Simulation summary

According to rVV10, Sc5Ga3 in P63/mcm has a net spin moment of 0.00 μ_B/atom.
According to rVV10, rock-salt AsDy has a lattice parameter along the a axis of 5.854 Å. Experimentally, AsDy (Fm-3m) has a = 5.79 Å (NaCl type, 298 K).
According to vdW-DF3-opt2, Heusler AlMn<sub>2</sub>V in Fm-3m has a formation energy of -0.33 eV per atom.
According to B3LYP, Hg7InS6Cl5 in P-1 (on the r2SCAN+rVV10 structure) (remark: it relaxed far from the starting structure) has a computed minimum direct energy gap of 2.82 eV.
According to r2SCAN0, CuP<sub>2</sub> in P2<sub>1</sub>/c (r2SCAN-optimized structure) has a computed E<sub>g</sub> of 2.32 eV. Experiment gives CuP2 (P21/c) a band gap of 1.51 eV (optical absorption edge at room temperature).
According to revPBE+D3, F<sub>5</sub>Mo in C2/m (remark: D3 may have made this false) has a Mo spin magnetic moment m<sub>s</sub> of 0.45 μ_B.
At the r2SCAN+D4 level, type-I clathrate K<sub>4</sub>Si<sub>23</sub> shows a volume of 20.0 Å³ per atom. In the lab, K4Si23 (Pm-3n) shows a volume of 20.24 Å³/atom (diffraction).
At the revTPSS, Reuss's bound, as under hydrostatic pressure level, 2H-MoSe<sub>2</sub> in P6<sub>3</sub>/mmc shows a compression modulus of 14 GPa. Measurements on it find a bulk modulus of 45.7 GPa.
According to r2SCANh, AuCl<sub>4</sub>Rb in C2/c (at the r2SCAN+rVV10 geometry) has a computed E<sub>g</sub> of 2.92 eV. When it is measured, the optical gap is 2.37 eV (layered ABX4 type, monoclinic, powder absorption spectroscopy).
According to r2SCANh, Cs<sub>2</sub>PdSe<sub>8</sub> in I4<sub>1</sub>/acd has a formation energy of -0.61 eV per atom.
According to r2SCAN0, Cs2HgCl4 in Pnma has a computed minimum direct energy gap of 5.39 eV.
At the PBEsol level, NaSb in P2<sub>1</sub>/c shows a formation energy of -0.32 eV per atom. In the lab, it shows a formation enthalpy of -66.2 kJ/mol (at 298 K).